At the HSE06 hybrid DFT level, orthorhombic perovskite TbFeO3 (remark: 4f levels left out) shows a computed E_gap of 3.63 eV.
According to RPBE, tetragonal BaO2 [I4/mmm] has a static εr of 25.0. Experiment gives BaO2 (I4/mmm) a static permittivity of 10.7 (C11, at 2 MHz).
At the DFT (PBEsol) level, scheelite SrWO4 shows an a-axis length of 5.404 Å and a lattice parameter c of 11.840 Å. In the lab, it shows a = 5.408 Å (X-ray powder diffraction).
According to revPBE, GaMo4S8 [F-43m] has an average volume per atom of 18.6 Å3/atom. In experiments on GaMo4S8 (F-43m), the volume is 17.77 Å³/atom (diffraction).
According to PBE0, CoP2 [P2_1/c, no. 14] (r2SCAN-optimized structure) has a computed Eg (direct) of 1.38 eV. In the lab, it shows a band gap of 0.34 eV (powder, temperature dependence of resistivity).
According to LC-ωPBE, chalcostibite CuSbS2 (geometry: r2SCAN-rVV10) has a computed E_gap of 5.97 eV. As measured, it has a band gap of 1.5 eV (approximate).
At the r2SCAN+rVV10 level, TaFe2 [P6_3/mmc, no. 194] shows a magnetic moment per atom of 1.42 μ_B/atom.
According to vdW-DF2, CsCl-type TiFe has a bulk modulus of 174 GPa.